{"compound": "Rb₂NaYF₆", "space_group": "I4/m", "expt.": "Rb2NaYF6 (Fm-3m): volume = 17.59 Å³/atom (diffraction)", "method": "r2SCAN+rVV10", "volume per atom [Å^3/atom]": 16.8}